Simulation summary

compound, symmetry, case, lab value, functional, result
Mn2AlB2 MAB phase, -, -, "ordered moment 0.71 μB (for Mn, 1.6 K, neutron powder diffraction)", optB88-vdW+SOC, electronic DOS in a window of about ±0.4 eV centered on the Fermi energy 0.583 states/eV per atom; largest local magnetic moment (spin contribution) 0.293 μ_B; magnitude of the largest atomic orbital magnetic moment 0.001 μ_B
tetragonal SnTiO3, P4mm, -, -, r2SCAN, mean atomic volume 13 Å³ per atom
Cs2TiF6, "Fm-3m, cubic", -, -, vdW-DF2, calculated electronic band gap 4.7 eV
SiBiTe3, "R-3, rhombohedral", -, -, r²SCAN+D3(BJ)-ATM, mh* (harmonic average over directions) 0.717 mₑ
Hf4S5Te3, "P3m1, trigonal", fixed Ti4S5Te3 cell, -, r2SCAN, electronic DOS in a window of about ±0.4 eV centered on the Fermi energy 0.257 states/eV per atom
BaCaIrAgN, Imma, -, -, HSE06, wavenumber of the lowest-lying optical phonon at the Brillouin zone centre (negative if imaginary) 17.15 cm⁻¹
Mg2SeTe, "I-42d, tetragonal", -1.2% equibiaxial strain in (001), -, PBE0-1/3+SOC, calculated lowest direct band-gap energy E_dir 4.261 eV
ZrSnO4, I41md, -, -, MACE-MPA-0 (machine-learned potential), ΔEf -2.6 eV atom⁻¹
Au3BiS4, "I-42m, tetragonal", -, -, LDA, ΔEf 0.0 eV atom⁻¹
CaInAlGe2, "P3m1, trigonal", -, -, r²SCAN+SOC, electronic DOS in a window of about ±0.2 eV centered on the Fermi energy 0.081 states/eV per atom
MgHfAg2, "Fm-3m, cubic", -, -, LDA, bulk modulus B0 121 GPa
BaGa2PbO6, "R-3, rhombohedral", -, -, MACE-MPA-0 (machine-learned potential), bulk modulus B0 90 GPa